First-principles data

compound  symmetry  case  theory  remark  volume [Å³/atom]  experimental value
perovskite YGaO₃  -  -  r²SCAN  -  11.0  -
SrCuSeF  P4/nmm  -  r²SCAN  -  18.1  volume 18.25 Å³/atom (diffraction)
Ba₅Nb₂.₅Ta₁.₅O₁₅  P3̄m1  chemically disordered alloy  r²SCAN  -  14.4  -
ZrAgAl  P6̄m2  -  r²SCAN  -  18.6  -
BiMg2O2(PO4)  Cmcm  -  r²SCAN  -  12.3  BiMg2O2(PO4) (Pnma): volume 12.25 Å³/atom (diffraction)
WTaB  I4/mcm  chemically disordered alloy  r²SCAN  The cell didn't keep the structure that is given, since the atoms of one kind of site moved 0.20 Å together, so its values are those of a distorted form  12.9  -
P₂Se₃ (diphosphorus triselenide)  P2₁/c  -  r²SCAN+rVV10  -  25.3  -
YMo0.5Mn0.5B4  Pbam  random alloy  r²SCAN  -  10.2  -